Simulation summary

## carobbiite (KF), (001) surface plane, film 10.6 angstroms in thickness
SCAN results
remark: doubtful: it includes the strain energy of another functional's geometry
surface formation energy: 0.24 J/m²

## YNbN2S (P-6m2)
PBEsol results
wavenumber of the lowest-lying optical phonon at the Brillouin zone centre (negative if imaginary): 74.32 1/cm

## ordered Si0.5Sn0.5(10-10) surface (P6_3mc), film thickness: 11.0 Å, termination: H
HSE06@PBE results
theoretical smallest direct gap: 1.347 eV

## WTeCr2O12 (P4)
PBEsol results
density of states within about 0.4 eV of the Fermi energy: 0.136 states/eV per atom

## C15b Laves phase CaMgNi4, In dopant on a Mg site (In_Mg), site fraction 1/4
PBEsol results
ΔE_sub: -0.17 eV

## GaAlAsSb(11-20) surface (P3m1), film 4.2 angstroms in thickness
HSE06@PBE results
theoretical smallest direct gap: 2.233 eV

## Hf3S5Se (R3), atomically thin sheet, 1L
r2SCAN+D3(BJ) results
E_f: -1.76 eV atom⁻¹

## Os (P6_3/mmc), substitutional Pt atom (Pt_Os), site fraction 1/36
r²SCAN results
density of states within about 0.4 eV of the Fermi energy: 0.562 states/eV per atom

## ordered Sn0.25Si0.25Ge0.5 (P-4m2)
SCAN results
mixing energy relative to SiGe and SnGe in the F-43m structure: 49.19 meV/atom

## ordered AlAs0.5Sb0.5(11-20) surface (R3m), film 10.6 angstroms in thickness
HSE06@PBE results
CBM depth below vacuum: 4.19 eV

## ordered Sn0.5Ge0.5O2 (P-42_1m)
PBEsol results
length of lattice vector a: 4.597 Å
unit-cell edge length c: 6.110 Å
mass per unit volume: 6.568 g/cm^3
average nearest-neighbour interatomic distance: 1.930 Å
shortest interatomic distance: 1.907 Å

## Cd3Zn2S3Se2(11-20) surface (R3m), film 6.1 angstroms in thickness
LDA results
CBM depth below vacuum: 4.10 eV

## ordered In0.6Ga0.4 (I4/mmm), Sn dopant on an In site (Sn_In) (12-fold site), site fraction 1/15
PBE+D3(BJ) results
remark: doubtful
density of states within about 0.4 eV of the Fermi energy: 0.413 states/eV per atom

## Zr3PtS4Te4 (Pm)
r2SCAN+D3(BJ) results
length of lattice vector a: 6.507 Å
unit-cell edge length b: 3.814 Å
unit-cell edge length c: 12.56 Å

## AuZnGa(10-10) surface (P-62m), film 6.3 angstroms in thickness
r²SCAN results
average nearest-neighbour interatomic distance: 2.600 Å
separation of the film's two opposite outermost atomic planes: 4.557 Å
shortest interatomic distance: 2.572 Å

## rhombohedral GeSe (R3m), sheet, 2 layers
LDA results
remark: doubtful
CBM depth below vacuum: 3.91 eV
expt.: GeSe (Pnma): electron affinity = 4.27 eV (ionisation energy less the band gap)

## Zr2CS MAX phase(11-20) surface, film 8.5 angstroms in thickness
r²SCAN results
remark: doubtful: it includes the strain energy of another functional's geometry
surface formation energy: 2.36 J/m²

## cubic AlN(110) surface (F-43m), film 18.6 angstroms in thickness
HSE06 results
theoretical bandgap: 4.05 eV
expt.: bulk AlN (zinc blende, F-43m): band gap = 5.34 eV (indirect)

## ordered Hf0.75Zr0.25N (Imm2)
PET-OMat-S (machine-learned potential) results
remark: without LO-TO splitting
top zone-centre optical mode: 630 1/cm

## LaSO (Cmce)
PBE0@PBE results
theoretical bandgap: 3.34 eV
expt.: optical gap = 2.56 eV (the onset of absorption within the sulphur pairs, at an unstated temperature, by diffuse reflectance, on a powder)

## In2Ga4P3Sb3 (Pmm2), neutral Ga vacancy (V_Ga) (next to 4 P), 24-atom supercell
r²SCAN results
density of states within about 0.4 eV of the Fermi energy: 0.224 states/eV per atom

## WSiC2 (R3m), (11-20) surface, 7.8 Å film
PBEsol results
remark: doubtful: it includes the strain energy of another functional's geometry
surface formation energy: 2.19 J/m²

## NiSi2 (Fm-3m), (111) surface, 12.4 Å film
PBEsol results
workfunction: 4.59 eV
expt.: NiSi2 (Fm-3m): work function = 5.03 eV

## WN(10-10) surface (P6_3mc), film 10.0 angstroms in thickness
PBEsol results
surface formation energy: 1.35 J/m²

## GaP(110) surface, film 5.8 angstroms in thickness
PBE results
surface formation energy: 0.80 J/m²
expt.: surface energy = 1.5 J/m² (single crystal, (110) face, indentation bend fracture)

## Li2TaNbO6 (R3), Ti dopant on a Ta site (Ti_Ta), site fraction 1/4
LDA results
total spin magnetic moment of the cell: 0.999 μB
maximum atom-resolved spin moment: 0.133 μB

## baddeleyite (ZrO2), (010) surface plane, film 7.8 angstroms in thickness
LDA results
remark: doubtful: it includes the strain energy of another functional's geometry
surface formation energy: 2.73 J/m²
expt.: ZrO2 (monoclinic, P21/c): mean surface energy = 2.9 J/m² (surface enthalpy, hydrated surface, averaged over facets, calorimetry on nanoparticles)

## NiO (R-3m), neutral H interstitial defect (H_i), supercell of 28 atoms, under nickel-rich conditions
PBE results
ΔE_f: 1.65 eV

## TaNb2VO8 (P-1)
PBE results
E_f: -2.58 eV atom⁻¹

## ordered Sb2S1.5Te1.5 (P-1), neutral Te vacancy (V_Te) (3-fold site), vs. pure elements, 30 atoms/cell
LAK results
remark: doubtful: it includes the strain energy of another functional's geometry
ΔE_f: 0.33 eV

## K2O6BrCl (R3m), neutral Cl vacancy, 70-atom cell
HSEsol results
theoretical E_LUMO − E_HOMO: 3.380 eV
total spin magnetic moment of the cell: 1 μB
maximum atom-resolved spin moment: 0.378 μB

## ordered Mg0.5Zn0.5O(010) surface (Cm), film 4.9 angstroms in thickness
PBE+D3 results
CBM depth below vacuum: 3.56 eV